Calculated properties

At the PET-OMat-S (machine-learned potential) level, the (0001) facet of hexagonal Pt2Sn3 in P6_3/mmc, hexagonal (6.5 Å thick film) shows an E_surf of 0.65 J/m^2.
According to r²SCAN, the (100) facet of rutile HfO2 (12.1 Å thick film) has a VBM depth below vacuum of 8.05 eV.
At the PBE level, orthorhombic AuCuSn8 in C222, orthorhombic shows a near-Fermi-level density of states (DOS, window half-width ≈ 0.4 eV) of 0.415 states/eV per atom.
As measured, bulk O2Sn (P42/mnm) has a band gap of 3.6 eV (300 K, optical). According to WC, the (0001) facet of trigonal O2Sn in P3_221, trigonal (10.6 Å thick film) has a theoretical E_gap of 1.72 eV.
At the PBE level, the (100) surface of LaPd2Si2 in I4/mmm (4.3 Å film) shows a work function Φ of 3.94 eV.
According to PBEsol, tetragonal GeHfO8SiSn in I-4, tetragonal has a volume per atom of 10.1 Å^3/atom.
According to PBE+D3(BJ), a sheet of VSnS4 in P2/m (1 layer) has a near-Fermi-level density of states (DOS, window half-width ≈ 0.2 eV) of 0.455 states/eV per atom, a degree of spin polarisation around EF of 73.62 % and a highest spin moment of any atom of 0.838 Bohr magnetons.
According to r2SCAN+rVV10, the (010) facet of monoclinic As2Co in P2_1/c, monoclinic (11.6 Å thick film) (remark: doubtful: it includes the strain energy of another functional's geometry) has an E_surf of 1.62 J/m^2.
According to HSE06@PBE, the (001) facet of orthorhombic CsI3 in Pnma, orthorhombic (5.0 Å thick film) has a VBM depth below vacuum of 6.70 eV.
According to PBE, a Mg_Cd center (site 2 of 3) in monoclinic ordered Cd0.6Zn0.4S in Cm, monoclinic (substituted fraction x = 1/9) has a cell length a of 13.37 Å, a lattice parameter b of 4.021 Å, a cell parameter along the c axis of 9.924 Å, an average distance from the impurity site to the 4 nearest atoms of 2.464 Å and a relative change in volume per atom of -0.807 %.
At the PBEsol level, tetragonal LiO2Ti in P4/mmm, tetragonal shows a formation energy of -2.80 eV/atom.
According to r²SCAN, Cd substituting for Mg in Mg4Ag3Au in Im-3m (1 in 16) (remark: doubtful) has a near-Fermi-level density of states (DOS, window half-width ≈ 0.4 eV) of 0.305 states/eV per atom.